Computed values

fluorite CaF2, -2% (001) biaxial strain / PBE+D3(BJ) / electron band mass 0.56 m_e
Ga2AlP2N (I-4m2) / PBEsol / directional harmonic mean hole mass ⟨1/mh*⟩⁻¹ 0.259 m_e / modulus of rigidity (Hill average) 56.31 GPa / E_Hill 143.3 GPa / elastic stiffness coefficient c11 195.3 GPa / elastic stiffness coefficient c12 42.56 GPa
CdZnS2 (P3m1) / LDA / volume per atom 21.0 Å3/atom
inverse perovskite Ti3InC / PET-OMAD-S (machine-learned potential) / modulus of rigidity (Hill average) 79.05 GPa / E_Hill 201.1 GPa / elastic stiffness coefficient c11 283.4 GPa / elastic stiffness coefficient c12 78.39 GPa / elastic stiffness coefficient c44 66.37 GPa / Poisson's ratio (Voigt–Reuss–Hill average) 0.272
LiH (Fm-3m) / LDA / modulus of rigidity (Hill average) 48.82 GPa / E_Hill 104.6 GPa / elastic stiffness coefficient c11 101.2 GPa / elastic stiffness coefficient c12 10.43 GPa / elastic stiffness coefficient c44 51.27 GPa / Poisson's ratio (Voigt–Reuss–Hill average) 0.071 [expt.: shear modulus = 35.6 GPa (polycrystal, 298 K, 7Li isotope, ultrasound), Young's modulus = 77.6 GPa (powder, ultrasonic pulse-echo), C11 = 63.6 GPa (single crystal, ultrasonic sound velocity), C12 = 14.93 GPa (B1, single crystal, 298 K), C44 = 46.04 GPa (single crystal, 298 K, natural Li isotopes, adiabatic), Poisson's ratio = 0.089 (powder, ultrasonic pulse-echo)]
MoAlN2 (P3m1) / PET-OMat-S (machine-learned potential) / formation energy from the elements -0.71 eV/atom
YP (Fm-3m) / PBE / volume per atom 22.8 Å3/atom [expt.: volume = 22.57 Å³/atom (diffraction)]
KF (Fm-3m) / LDA / volume per atom 17.3 Å3/atom [expt.: volume = 19.11 Å³/atom (diffraction)]
PdRh3 (Pm-3m) / PET-OMAD-S (machine-learned potential) / modulus of rigidity (Hill average) 131.5 GPa / E_Hill 338.9 GPa / Γ-point frequency of the computational cell's topmost phonon branch 232.1 cm^-1 / mixing energy relative to Pd and Rh in the Fm-3m structure 94.56 meV atom⁻¹ / Poisson's ratio (Voigt–Reuss–Hill average) 0.289 / polycrystalline longitudinal sound velocity 5.940 km s⁻¹
alpha-BeSO4, -1.2% (001) biaxial strain / HSE06@PBE / theoretical minimum direct band gap 9.294 eV
Zn2SSe (P-4m2), (001)-plane biaxial strain: -3%, cell clamped out of plane / PBE / theoretical minimum direct band gap 1.793 eV
H-phase Ti2AlC / r2SCAN / phonon-limited basal-plane resistivity at 300 K 8.395 μΩ·cm / phonon-limited resistivity along the c axis at 300 K 32.37 μΩ·cm / λe-ph 0.162 / electron MFP at 300 K 15.68 nm [expt.: resistivity = 36 μΩ cm (211 MAX phase, 300 K), resistivity = 22.6 μΩ cm (298 K, electrical conductivity)]